Calculated properties

Crystal  Symmetry  Case  Functional  Remark  Result  experiment
YNi2Si2  I4/mmm  -  LDA  -  density of states within about 0.2 eV of the Fermi energy 0.609 states/eV per atom  -
PbMgFeH6  F-43m  -  revPBE  -  electron band mass 0.84 m₀  -
monoclinic Y₂SnSiO₇  Cm, No. 8  constrained to the Y₂GeSiO₇ lattice  PBEsol  -  calculated energy band gap 3.59 eV  -
orthorhombic bismuth tantalate  Cmmm, No. 65  initial space group P2/m  PBEsol0  -  calculated lowest direct band-gap energy E_dir 3.498 eV  BiTaO4 (P-1): band gap = 3.06 eV (powder, UV-vis diffuse reflectance)
hexagonal MgCo₆P₄  P-6m2, No. 187  +1% [0001] uniaxial strain  LAK  -  density of states within about 0.4 eV of the Fermi energy 0.567 states/eV per atom; E(ε) − E(0) 0.778 meV per atom; uniaxial stress σ (positive in tension) 2.180 GPa  -
rhodium  -  external pressure of 15 GPa  MS2  -  volume per atom 13.0 Å³/atom  Rh (Fm-3m) at ambient pressure: volume = 13.75 Å³/atom (diffraction)
trigonal SnSi₄C₅  P3m1, No. 156  -  PBE  -  harmonic mean of the directional hole effective masses 0.601 m₀  -
Ag3NbSe4  Ima2  -  PBEsol  -  density of states within about 0.4 eV of the Fermi energy 0.322 states/eV per atom; E − E(P-43m ordering) 195.6 meV per atom  -
monoclinic CdMnO₂  C2/m, No. 12  -  WC  -  magnetic moment 0.00 Bohr magnetons per atom  -
cubic IrCoAgAl  F-43m, No. 216  -  WC  -  volume per atom 13.8 Å³/atom  -
tetragonal K₅NI₂  P4/mmm, No. 123  -  revPBE  doubtful  density of states within about 0.2 eV of the Fermi energy 0.149 states/eV per atom  -
monoclinic Ru₂Ni  C2/m, No. 12  -  MACE-MPA-0 (machine-learned potential)  -  formation energy per atom 0.08 eV per atom  -